## Rb₂PbO₃ (#36)
vdW-DF-cx results
cell volume per atom: 21 A^3/atom
observed: volume = 20.34 Å³/atom (diffraction)

## PbGe (#216)
r2SCAN results
cell volume per atom: 32 A^3/atom